DFT results

* MoZn7 (space group Fm-3m): PBEsol a-axis lattice constant 7.658 Å, theoretical density 8.187 g/cc, ⟨dNN⟩ 2.708 Å
* ZrFe6Al6 (space group Immm): PBE a-axis lattice constant 4.948 Å, cell length b 8.414 Å, length of lattice vector c 8.530 Å
* hcp Re (space group P63/mmc): PBEsol a-axis lattice constant 2.751 Å, length of lattice vector c 4.442 Å, theoretical density 21.24 g/cc, ⟨dNN⟩ 2.731 Å, shortest center-to-vertex distance in the Re coordination polyhedron 2.731 Å, longest center-to-vertex distance in the Re coordination polyhedron 2.751 Å; vs expt.: a = 2.761, c = 4.458 Å (hcp, 293 K), density 21 g/cm³ (hcp, 293 K)
* CrTiHfN3 (space group P3m1), under uniaxial strain of +2.4% in the [0001] direction: PBEsol a-axis lattice constant 3.046 Å, length of lattice vector c 7.321 Å, theoretical density 9.043 g/cc, ⟨dNN⟩ 2.116 Å, shortest center-to-vertex distance in the Cr coordination polyhedron 2.055 Å, longest center-to-vertex distance in the Cr coordination polyhedron 2.109 Å
* CsRbVO3 (space group Cmce): PBE+U a-axis lattice constant 6.129 Å, cell length b 12.64 Å, length of lattice vector c 13.76 Å
* Er2MnGe3 (space group Fddd): PBE a-axis lattice constant 8.462 Å, cell length b 14.72 Å, length of lattice vector c 15.39 Å
* BiSc2N3 (space group Immm): PBE a-axis lattice constant 3.306 Å, cell length b 4.805 Å, length of lattice vector c 10.13 Å, theoretical density 7.032 g/cc, ⟨dNN⟩ 2.257 Å
* Sr2IrNiO6 (space group I4/m), at 4 gigapascals: PBE a-axis lattice constant 5.499 Å, length of lattice vector c 7.979 Å, theoretical density 7.188 g/cc, ⟨dNN⟩ 2.077 Å, shortest center-to-vertex distance in the Ni coordination polyhedron 2.002 Å, longest center-to-vertex distance in the Ni coordination polyhedron 2.031 Å
* enargite Cu3AsS4, (001) biaxial strain, ε = +1%: PBE a-axis lattice constant 7.558 Å, cell length b 6.561 Å, length of lattice vector c 6.168 Å, theoretical density 4.276 g/cc, ⟨dNN⟩ 2.301 Å, shortest center-to-vertex distance in the Cu coordination polyhedron 2.303 Å; vs expt.: Cu3AsS4 (Pmn21): a = 7.399, b = 6.428, c = 6.145 Å (single crystal, 293 K, single-crystal XRD, on the paper's own axes); unstrained Cu3AsS4 (enargite, Pmn21): density 4.4 g/cm³ (mineral, specific gravity)
* TiMoGeSi3 (space group C2), (001) biaxial strain, ε = -2.25%: PBEsol a-axis lattice constant 4.603 Å, cell length b 8.103 Å, length of lattice vector c 4.907 Å, theoretical density 6.170 g/cc, ⟨dNN⟩ 2.532 Å, shortest center-to-vertex distance in the Ge coordination polyhedron 2.525 Å
* tetragonal BaNi2As2 (space group I4/mmm), -1.5% uniaxial strain along [001]: PBEsol a-axis lattice constant 4.073 Å, length of lattice vector c 11.58 Å, theoretical density 6.994 g/cc, ⟨dNN⟩ 2.539 Å, shortest center-to-vertex distance in the Ni coordination polyhedron 2.330 Å, longest center-to-vertex distance in the Ni coordination polyhedron 2.330 Å; vs expt.: unstrained BaNi2As2 (I4/mmm): a = 4.144, c = 11.656 Å (single crystal, 250 K, single-crystal X-ray diffraction)
* GaAlNAs (space group P3m1), -0.8% biaxial strain in the (0001) plane: PBEsol a-axis lattice constant 3.492 Å, length of lattice vector c 6.013 Å, theoretical density 4.854 g/cc, ⟨dNN⟩ 2.079 Å, shortest center-to-vertex distance in the Ga coordination polyhedron 1.970 Å, longest center-to-vertex distance in the Ga coordination polyhedron 1.970 Å